First-principles data

V_{O}^× in tetragonal Y4In2O in I4/mmm (35-atom supercell, elemental reference states) was studied in r²SCAN+D3(BJ), where its E_f equals 6.58 eV. Within HSE03, the (11-20) surface of rhombohedral Mg2HgZn2Se5 in R3m (4.1 Å thick layer) is found to have an E_vac − E_CBM of 3.42 eV. orthorhombic UWB4 in Cmmm was studied in DFT (PBEsol), where its E_f equals -0.51 eV/atom. Within HSE06+D3, a sheet of BiSBr in P21/m (2 layers) is found to have a computed energy band gap of 2.28 eV. Experiment gives bulk BiSBr (Pnma) a band gap of 1.95 eV (experimental value quoted from Springer Materials). tetragonal SrPdZnSn2 in P4/nmm was studied in DFT (r2SCAN), where its E_f equals -0.60 eV/atom. Within DFT (r2SCAN), orthorhombic HgZn4SSe4 in F222 is found to have a length of lattice vector a of 5.683 angstrom, a unit-cell parameter b of 5.695 angstrom, a unit cell dimension c of 28.80 angstrom, a mass density of 5.772 g/cm3, an average nearest-neighbor distance of 2.447 angstrom and a Se–neighbour distance averaged over the 4 closest atoms of 2.503 angstrom. Within HSEsol, La3Pt2NiSn3 in P-62m is found to have a computed energy band gap of 0.00 eV. Within DFT (PBEsol), Ir_{Co} in cubic ZrCo4Au in F-43m (1/16 substitution) (remark: doubtful) is found to have a net spin magnetisation per cell of 18.45 Bohr magnetons. Within rev-vdW-DF2, cubic GeTe in Fm-3m is found to have a computed energy band gap of 0.35 eV. In the lab, GeTe (distorted rock salt, R3m) shows a band gap of 0.6 eV. Within hybrid DFT (HSE06), Sn_{Ga} in rhombohedral CoGaB2O6 in R-3 (1/4 substitution) (remark: doubtful) is found to have a computed largest spacing between adjacent energy levels near the Fermi level of 0.870 eV. Within OFR2, beta-Cr2N in P-31m is found to have a density of electronic states g(E) within roughly 0.4 eV on either side of the Fermi level of 1.081 states/eV per atom. The (110) surface of cubic V2WFe in Fm-3m (10.4 Å thick layer) was studied in DFT (r2SCAN) (remark: doubtful), where its average nearest-neighbor distance equals 2.551 angstrom, its height difference between the highest and lowest nuclei in the film equals 8.535 angstrom and its smallest interatomic separation equals 2.526 angstrom. Within DFT (PBEsol), hexagonal Nb2FeGa3 in P63/mmc is found to have a computed energy band gap of 0.00 eV. monoclinic CsRb3TeSSe4 in Cm was studied in hybrid DFT (HSE06), where its E_f equals -0.89 eV/atom. Within rVV10, hexagonal TaRh3 in P63/mmc is found to have a V/N of 15.1 A^3/atom. In experiments on TaRh3 (Pm-3m), the volume is 14.38 Å³/atom (diffraction). The (101) surface of Sr4SnP in P4/mmm (17.4 Å film) was studied in HSE12, where its density of electronic states g(E) within roughly 0.2 eV on either side of the Fermi level equals 0.383 states/eV per atom. As_{i}^× in orthorhombic Ga2Al2PAs3 in Fmm2 (40-atom supercell, elemental reference states) was studied in DFT (PBEsol), where its E_f equals 3.34 eV. H_{i}^× in tetragonal ordered Hf0.5Ti0.5Al in P4/mmm (32-atom supercell, elemental reference states) was studied in vdW-DF-cx (remark: doubtful: it includes the strain energy of another functional's geometry), where its E_f equals -0.17 eV. The (11-20) surface of rhombohedral CuBiS2 in R-3m (6.3 Å thick layer) was studied in hybrid DFT (HSE06), where its IP equals 5.39 eV. Within BEEF-vdW, SrC2 in C2/m (remark: doubtful) is found to have a m_h* (harmonic average over directions) of 4.041 m_0. The (001) surface of VMo4 in C2/m (5.3 Å film) was studied in HSE03, where its E_vac − E_F equals 3.75 eV. Within hybrid DFT (HSE06), rhombohedral SrBi2ZrO6 in R3 is found to have a length of lattice vector a of 6.046 angstrom and a unit cell dimension c of 15.39 angstrom. Mg_{In} in B1 InN (1/16 substitution) was studied in PET-OMAD-S (machine-learned potential), where its substitutional energy equals -1.38 eV. Within PET-OMAD-S (machine-learned potential), BaMgAu2Zn2 in P-3m1 is found to have a G_Hill of 22.89 GPa, a modulus of elasticity (Hill average) of 60.86 GPa, an elastic tensor component C11 of 111.8 GPa, an elastic tensor component C12 of 62.11 GPa, an elastic tensor component C13 of 32.60 GPa and an elastic tensor component C33 of 77.45 GPa. The (101) surface of tetragonal MoCuAl4 in P4/mmm (10.1 Å thick layer) was studied in HISS, where its computed energy band gap equals 0.00 eV. I_{Se} (site 4 of 4) in a sheet of Ge6SnSe8 (1/16 substitution) was studied in DFT (r2SCAN), where its E_vac − E_F equals 4.78 eV. Hf_{Ta} (3-fold site) in trigonal Ba5Ta4O15 in P-3m1 (1/4 substitution) was studied in hybrid DFT (HSE06), where its computed largest spacing between adjacent energy levels near the Fermi level equals 3.647 eV, its computed gap between the highest occupied and lowest unoccupied levels equals 0.000 eV, its net spin magnetisation per cell equals 1 Bohr magnetons and its largest on-site spin moment equals 0.309 Bohr magnetons. Measurements on undoped Ba5Ta4O15 (hexagonal layered perovskite, P-3m1) find an optical gap of 3.97 eV (powder, 298 K, UV-vis diffuse reflectance). Within hybrid DFT (HSE06), the (101) surface of tetragonal Zr2TiZn3 in P4/mmm (6.1 Å thick layer) is found to have a computed energy band gap of 0.00 eV. V_{La}^× (site 2 of 2) in orthorhombic LaZnAl in Imm2 (24-atom supercell, elemental reference states) was studied in DFT-LDA (remark: doubtful: it includes the strain energy of another functional's geometry), where its E_f equals 3.12 eV. V_{Ru}^× (next to 6 Ru, 6 Ti and 2 Zn) in orthorhombic Ti5Ru6Zn in Immm (24-atom supercell) was studied in r²SCAN+SOC, where its density of electronic states g(E) within roughly 0.4 eV on either side of the Fermi level equals 0.477 states/eV per atom. In_{Si} in monoclinic SiP2O7 in P21/c (1/4 substitution) was studied in DFT (r2SCAN), where its substitutional energy equals 5.49 eV. Within DFT (PBEsol), HfTiNb2Ge2 in I4mm is found to have a density of electronic states g(E) within roughly 0.2 eV on either side of the Fermi level of 0.501 states/eV per atom.